cubic Tl [Im-3m] was studied in GGA-PBEsol, where its cell volume per atom equals 28.6 Å³ per atom. Experimentally, it has a volume of 29.25 Å³/atom (diffraction).

Within PET-OMat-S (machine-learned potential), L21 Ni2ZnGe (at 6 GPa) is found to have a cell volume per atom of 11.8 Å³ per atom.

A sheet of Ca1 Cl2 (+3% uniaxial strain in its plane, at right angles to a shortest lattice vector) was studied in r2SCAN+D3(BJ), where its VBM depth below vacuum equals 8.50 eV.

monoclinic ordered LiTa0.5Nb0.5O3 [C2] (+2% uniaxial strain along [001]) was studied in GGA-PBEsol, where its lattice parameter a equals 5.047 Å, its unit cell dimension b equals 9.588 Å, its lattice parameter c equals 5.144 Å, its theoretical density equals 5.242 g/cm^3, its average nearest-neighbor distance equals 1.977 Å and its shortest O–X distance (X in the first shell) equals 1.952 Å.

beta-GaSe [P63/mmc] (-2.25% biaxial strain in the (0001) plane) was studied in PBE+D3(BJ), where its theoretical direct gap Eg,dir equals 1.384 eV. As measured, unstrained GaSe (P63/mmc) has a smallest direct gap of 1.97 eV (powder, diffuse reflectance).

Fe6PtAu [P4/mmm] (+1.5% uniaxial strain along [110]) was studied in r²SCAN, where its net spin moment equals 2.20 μB/atom.

Within MACE-MPA-0 (machine-learned potential), tetragonal Mg1 Nb2 O6 [P42/mnm] (remark: without LO-TO splitting) is found to have an ω_max(Γ) of 839 1/cm. Experimentally, Mg1 Nb2 O6 (Pbcn) has a highest zone-centre phonon of 906.8 cm⁻¹ (powder, doped, Raman).

hexagonal close-packed Ni (-1.6% uniaxial strain along [1-100]) was studied in MEAM (force field), where its energy relative to the unstrained structure equals 2.394 meV/atom and its uniaxial stress (tension positive) equals -4.399 GPa.

Within WC, tetragonal Co5 Fe4 Ni1 [P4/mmm] (+3% uniaxial strain along [100]) is found to have a DOS within ~0.2 eV of EF of 0.899 states/eV per atom, a spin polarization near the Fermi level of -66.86 % and a highest spin moment of any atom of 2.797 μB.

Nb3Mo3AgAl [Pmm2] (+2.4% uniaxial strain along [010]) was studied in r²SCAN, where its cell volume per atom equals 16.7 Å³ per atom.

Within GGA-PBE, wurtzite InP (+2.25% shear strain between [11-20] and [1-100]) is found to have an energy relative to the unstrained structure of 1.289 meV/atom and a shearing stress (τ) of 0.700 GPa.

Within r²SCAN, SrSnZr2O6 [P4/mmm] is found to have a theoretical bandgap of 3.31 eV.

Within LAK, SnSi4C5 [R3m] is found to have an average electron effective mass of 0.39 m_0.

monoclinic Cr5 Te8 [C2/m] was studied in GGA-PBEsol, where its DOS within ~0.4 eV of EF equals 0.410 states/eV per atom, its spin polarization near the Fermi level equals 16.71 % and its highest spin moment of any atom equals 2.771 μB.

Within GGA-PBE, Ni9Sn2Sb [I4/mmm] (+3% uniaxial strain along [100]) is found to have a lattice parameter c of 21.19 Å, a theoretical density of 9.357 g/cm^3, an average nearest-neighbor distance of 2.587 Å, a shortest Sn–X distance (X in the first shell) of 2.603 Å, a first-shell Sn bond distance (max.) of 2.727 Å and a mean transverse strain ε_trans of -1.067 %.

tetragonal Fe [I4/mmm] (+1.12% shear strain between [110] and [001]) was studied in GGA-PBE, where its average nearest-neighbor distance equals 2.430 Å, its shortest Fe–X distance (X in the first shell) equals 2.430 Å and its first-shell Fe bond distance (max.) equals 2.539 Å.

Within GGA-PBEsol, YAlN2 [P4/mmm] is found to have an average electron effective mass of 0.10 m_0.

hexagonal ordered Si0.5Ge0.5 [P63/mmc] (-1.2% uniaxial strain along [11-20]) was studied in PET-OMat-S (machine-learned potential), where its energy relative to the unstrained structure equals 1.398 meV/atom and its uniaxial stress (tension positive) equals -1.667 GPa.

quartz-type GeO2 was studied in GGA-PBE (remark: without LO-TO splitting), where its ω_max(Γ) equals 882 1/cm. Experiment gives it a highest zone-centre phonon of 960 cm⁻¹ (Raman).

Within TPSS, hexagonal C3 V4 Zn1 [P63/mmc] is found to have a DOS within ~0.4 eV of EF of 0.520 states/eV per atom.

InGaSe2 [P-6m2] was studied in PBE+D3(BJ), where its cell volume per atom equals 26.9 Å³ per atom.

Within WC, layered LiTiO2 is found to have a DOS within ~0.2 eV of EF of 0.397 states/eV per atom and an avg. Fermi velocity vF of 3.859 10⁵ m/s.

Within PBE+D3(BJ), rhombohedral ordered BiSbSe1.5Te1.5 [R3m] (+2% uniaxial strain along [1-100], other dimensions held) is found to have a theoretical bandgap of 0.20 eV.

Within mBJ, stannite Cu2ZnGeSe4 [I-42m] (at 2 GPa) is found to have a theoretical bandgap of 0.35 eV. When Cu2ZnGeSe4 (tetragonal) at ambient pressure is measured, the band gap is 1.63 eV.

Within PET-OMat-S (machine-learned potential), Hf3V2CN4 [R3m] (remark: without LO-TO splitting) is found to have an ω_max(Γ) of 634 1/cm.

Within r2SCAN+D4, tetragonal Bi1 K1 O2 [P4mm] is found to have a formation energy from the elements of -1.31 eV/atom.

Within HSE06@PBE, monoclinic C1 Ge1 Rb4 S2 Si2 [Cm] (+2.4% uniaxial strain along [100]) is found to have a theoretical direct gap Eg,dir of 1.696 eV.

Within r2SCAN+rVV10, tetragonal ordered Sn0.5Ge0.5O [P4/nmm] (+1.5% biaxial strain in the (001) plane) is found to have a theoretical bandgap of 1.08 eV.

Within GGA-PBE, orthorhombic Al2 Mn2 Sc4 Sn3 [Ibam] is found to have a formation energy from the elements of -0.33 eV/atom.

Within LDA, monoclinic ordered GeS0.25Se0.5Te0.25 [Pm] is found to have a K0 of 38 GPa.

orthorhombic ordered Mo0.75W0.25Se2 [Pmm2] (-0.75% biaxial strain in the (010) plane) was studied in r2SCAN+rVV10, where its reciprocal of the direction-averaged inverse hole effective mass equals 0.894 m_0.

Within r²SCAN, tetragonal Co2 Fe1 Pd1 [I4/mmm] (-1.2% biaxial strain in the (001) plane) is found to have a net spin moment of 1.76 μB/atom.